DFT results

Formula & Symmetry & System & Functional & Result & experiment \\
\hline
YB & R-3m & - & HSE & density of states N(E) averaged over approximately E_F ± 0.2 eV 0.650 states/eV per atom; mean Fermi velocity ⟨v_F⟩ 3.738 10⁵ m/s & - \\
Y2CSe & P6_3/mmc & - & HSE & calculated band gap 0.50 eV & - \\
CuAuRhY & Pmmm & - & HSE & volume 17.0 Å³ per atom & - \\
MgBa4Se5 & R-3m & - & r²SCAN+D3(BJ) & average high-frequency dielectric constant 5.144; long-wavelength index of refraction (isotropic average) 2.268; signed birefringence (n_ε − n_ω) 0.004 & - \\
V4MoSc & F-43m & - & OFR2 & calculated band gap 0.00 eV & - \\
Pb2SbBr & R-3m & - & GGA-PBEsol & elastic stiffness constant C44 27.15 GPa; Poisson's ratio from the Hill-averaged bulk and shear moduli 0.285; polycrystalline longitudinal elastic wave velocity v_l 2.810 km/s; polycrystalline shear wave velocity 1.541 km/s; Debye temperature from elastic wave velocities 160.6 K & - \\
Lu2In3Ga3N8 & P3m1 & - & r²SCAN & formation energy from the elements -0.64 eV per atom & - \\
PbHgS2 & P-4m2 & pressure: 1.5 GPa & PBE0+SOC & calculated E_g^dir 2.178 eV & - \\
VZr3P4 & P3m1 & - & GGA-PBEsol & elastic stiffness constant C33 270.2 GPa; elastic stiffness constant C44 137.5 GPa; Poisson's ratio from the Hill-averaged bulk and shear moduli 0.256; polycrystalline longitudinal elastic wave velocity v_l 7.009 km/s; polycrystalline shear wave velocity 4.014 km/s; Debye temperature from elastic wave velocities 517.5 K & - \\
SrAgZnAl2 & Imm2 & - & HSE12s+SOC & calculated band gap 0.00 eV & - \\
ZnIn2SnP4 & I-42m & - & HSE & volume 24.2 Å³ per atom & - \\
Li2NaInCl6 & R3 & -2.4% biaxial strain in the (10-10) plane, other dimensions held & CAM-B3LYP & calculated E_g^dir 8.186 eV; E_strained − E_unstrained 4.793 meV atom⁻¹; half-trace of the in-plane stress tensor (compression negative) -1.564 GPa & - \\
ordered Hf0.5Ti0.5B2 & Pmmm & - & WC & formation energy from the elements -1.06 eV per atom & - \\
smithsonite (ZnCO3) & - & (11-20) in-plane biaxial strain of -1% & r²SCAN & volume 9.2 Å³ per atom & unstrained ZnCO3 (R-3c): volume = 9.39 Å³/atom (diffraction) \\
PtAu4 & I4/m & +1.5% biaxial strain in the (100) plane & HSE & calculated band gap 0.00 eV & - \\
2H-SiC & - & (11-20) in-plane biaxial strain of +1.5% & PET-OMAD-S (machine-learned potential) & volume 10.6 Å³ per atom & unstrained SiC (P63mc): volume = 10.34 Å³/atom (diffraction) \\